DFT results

ZnGeO$_2$ (space group P4mm), at 1 GPa by rev-vdW-DF2 => theoretical smallest valence-to-conduction band gap at the same k-point 1.882 eV
GeSi$_7$C$_8$ (space group R3m) by SevenNet-0 (machine-learned potential) => mean atomic volume 10.7 A^3/atom
Pb$_7$Bi$_4$Se$_{13}$ (space group C2/m), +1% uniaxial strain along [100], other dimensions held by DFT (PBEsol) => average electron effective mass 0.14 m0
fcc Ir (space group Fm-3m) by DFT (PBE) => density of states within about 0.2 eV of the Fermi energy 0.928 states/eV per atom, ⟨v$_F$⟩ 7.766 10⁵ m/s, Hill shear modulus 229.9 GPa, aggregate Young's modulus Y (VRH) 566.9 GPa, C$_{11}$ 599.7 GPa, C$_{12}$ 231.4 GPa; vs measured: shear modulus 214 GPa, Young's modulus 517 GPa (polycrystal, annealed), C11 600 GPa (fcc, single crystal, 298 K), C12 242 GPa (single crystal, 300 K)
PbSi$_7$C$_4$Ge$_4$ (space group P3m1) by revTPSS => theoretical band-gap energy 0.00 eV
Li$_2$TiSiO$_5$ (space group P4/nmm), +0.75% biaxial strain in the (001) plane by DFT (PBEsol) => mean atomic volume 10.1 A^3/atom
Cs$_3$FBr$_2$ (space group P-6m2) by PET-MAD-S 1.6 (machine-learned potential) => formation energy -2.30 eV atom⁻¹
TlInSSe (space group R3m) by DFT (PBE) (remark: without LO-TO splitting) => ω$_{max}$(Γ) 218 cm^-1
Hf$_2$CoNi$_3$Si$_4$ (space group C222), +0.75% biaxial strain in the (001) plane by DFT (PBE) => a-axis lattice constant 5.333 Å, b-axis length 9.768 Å, c-axis lattice parameter 5.262 Å, D$_{calc}$ 8.533 g/cm^3, average nearest-neighbour interatomic distance 2.385 Å, min. Ni–1NN distance 2.268 Å
GaAlAsSb (space group Pmm2) by DFT (PBEsol) => bulk modulus K 60 GPa
MgW (space group Cmmm), -1% biaxial strain in the (010) plane by DFT (r2SCAN) => theoretical band-gap energy 0.00 eV
NiPd (space group P4/mmm), P4/mmm order with 22% unlike pairs by DFT (PBE) => density of states within about 0.4 eV of the Fermi energy 1.449 states/eV per atom, spin polarization near E$_F$ -51.13 %, maximum site-projected spin moment 0.746 μB
zinc-blende CdS (space group F-43m), -0.75% biaxial strain in the (111) plane by GW (G0W0 from PBE) => theoretical band-gap energy 1.93 eV; vs measured: unstrained CdS (cubic, F-43m): band gap 2.48 eV
SnGe$_9$ (space group Imm2), at 6 GPa by PBE+D3 => mean atomic volume 22.9 A^3/atom
BiVAs$_2$Cl$_2$ (space group Pm) by r2SCAN+rVV10 => total magnetic moment per atom 0.33 μ_B/atom
In$_3$GaN$_4$ (space group P3m1) by DFT (r2SCAN) => theoretical band-gap energy 0.30 eV
NaInClI (space group R3m), at 2 GPa by DFT-LDA => mean atomic volume 27.2 A^3/atom
ScInAl$_4$N$_6$ (space group Cm), +1.5% biaxial strain in the (010) plane by HSEsol => theoretical band-gap energy 4.05 eV
TiVO$_4$ (space group Cmmm), +1.6% biaxial strain in the (100) plane by DFT (PBEsol) => largest O–ligand distance in the first coordination shell 2.034 Å, (100) out-of-plane strain -0.594 %
Zr (space group Fm-3m) by DFT (PBEsol) => density of states within about 0.2 eV of the Fermi energy 1.413 states/eV per atom, ⟨v$_F$⟩ 5.201 10⁵ m/s
MgMn$_4$O$_8$ (space group R-3m) by DFT (PBE) (remark: doubtful: it includes the strain energy of another functional's geometry) => formation energy -1.80 eV atom⁻¹
Ga8PAs7 (space group Cm), +3.6% shear strain between [001] and [010] by SCAN => average electron effective mass 0.03 m0
cubic perovskite BaTiO$_3$, +3% biaxial strain in the (001) plane by HSE03 => theoretical smallest valence-to-conduction band gap at the same k-point 2.812 eV; vs measured: unstrained BaTiO3 (Pm-3m): band gap 3.41 eV (thermal gap from high-temperature equilibrium conductivity (above 600 C), conductivity minimum vs PO2)
rhombohedral LiNbO$_3$ (space group R3c), -1% uniaxial strain along [11-20] by DFT (r2SCAN) => mean atomic volume 10.5 A^3/atom; vs measured: unstrained LiNbO3 (R3c): volume 10.55 Å³/atom (diffraction)
PbSnO3 (space group Amm2), +2.25% biaxial strain in the (010) plane by DFT (PBE) (remark: without LO-TO splitting) => ω$_{max}$(Γ) 586 cm^-1
Cs$_3$Rb$_2$Br$_2$I$_3$ (space group I4/mmm) by DFT (PBE) => formation energy -2.02 eV atom⁻¹
K2NiF4-type Sr$_2$HfO$_4$ by optB88-vdW (remark: without LO-TO splitting) => ω$_{max}$(Γ) 610 cm^-1
Zn$_5$Se$_2$Te$_3$ (space group R3m) by Stillinger-Weber (force field) => C$_{44}$ 26.48 GPa
RuCoPtSi6 (space group I4mm) by DFT (r2SCAN) => theoretical band-gap energy 0.00 eV
InGaP2 (space group P3m1), -0.8% biaxial strain in the (0001) plane by DFT (PBEsol) (remark: without LO-TO splitting) => ω$_{max}$(Γ) 356 cm^-1; vs measured: unstrained InGaP2 (alloy, F-43m): highest zone-centre phonon 372 cm⁻¹ (infrared transmission)
α-HfNBr, at 8 GPa by optB88-vdW => mean atomic volume 18.5 A^3/atom; vs measured: HfNBr (Pmmn) at ambient pressure: volume 21.12 Å³/atom (diffraction)
Pd$_6$GeSi$_5$ (space group P4mm) by AM05 (remark: doubtful: it includes the strain energy of another functional's geometry) => formation energy -0.56 eV atom⁻¹